Simulation summary

Crystal  Symmetry  System  experiment  Functional  Result
beta-GeTe  -  -  volume = 26.81 Å³/atom (diffraction)  rev-vdW-DF2  volume 27.0 Å³ per atom
Nb2O2(Se2O5)(SeO3)2  Pc, no. 7  -  -  r2SCAN meta-GGA  E_form -1.53 eV/atom
ZrGeTe4  Cmc2_1, no. 36  -  -  vdW-DF3-opt2  calculated density 6.36 g cm⁻³; signed distance to the hull of all other phases (positive above) -3 meV/atom
Ti3Al3C  Fd-3m, no. 227  -  -  phonons alone in PBEsol, at 300 K  electron mean free path λ (300 K) 2.0 nm
rhombohedral Y2Fe17  -  (11-23) surface plane  -  r2SCAN meta-GGA  specific surface energy 2.04 J/m2
LiSbTe2  R-3m, no. 166  (0001) surface plane  -  r2SCAN+rVV10  specific surface energy 0.35 J/m2
GaAlS3  Cc, no. 9  -  -  HSE06 hybrid DFT  calculated energy band gap 3.34 eV
Sc5SbS4  Immm, no. 71  -  -  r2SCAN meta-GGA  volume 19.2 Å³ per atom
Th2AsN2  P-3m1  -  -  phonons alone in PBEsol, at 300 K  electron mean free path λ (300 K) 2.2 nm
Ga4As3P  P-43m  -  -  G₀W₀@r2SCAN (with r2SCAN's spin-orbit coupling added)  calculated spin-orbit-corrected G0W0 minimum direct gap 1.71 eV; calculated Eg,dir − Eg (G0W0+SOC) 0.00 eV
Hf(SO4)2  Pnma, no. 62  temperature: 300  -  Boltzmann equation in the hybrid HSE06  mean phonon thermal conductivity at 300 K from Boltzmann transport with the HSE06 hybrid functional 1.30 W/(m·K); smallest principal value of the HSE06 BTE lattice thermal conductivity tensor at 300 K 1.13 W/(m·K); max-to-min anisotropy ratio of the phonon thermal conductivity at 300 K from HSE06 BTE calculations 1.39; mean relative phonon linewidth at 300 K (BTE, HSE06) 7.36 %; off-diagonal share of the lattice thermal conductivity at 300 K in an HSE06 BTE calculation 41.17 %
Bi2O2Se  I4/mmm, no. 139  -  volume = 18.49 Å³/atom (diffraction)  r2SCAN meta-GGA  volume 18.6 Å³ per atom
LiPrTe  P4/nmm, no. 129  (001) surface plane  -  r2SCAN meta-GGA  specific surface energy 0.33 J/m2
NbSe3  P2_1/m, no. 11  (100) surface plane  -  r2SCAN+rVV10  specific surface energy 0.33 J/m2
Ga2SnTe  I-42d  -  -  phonons at Γ and the response to a field (r2SCAN+rVV10)  relative permittivity εr (static, AMSET input) 18.7; effective polar-mode energy Epo 20 meV
YNiCuSi2  I-4m2, no. 119  -  -  Meep, on r2SCAN  WGP extinction ratio at 365 nm 28.6 dB; WGP transmittance at 365 nm 65 %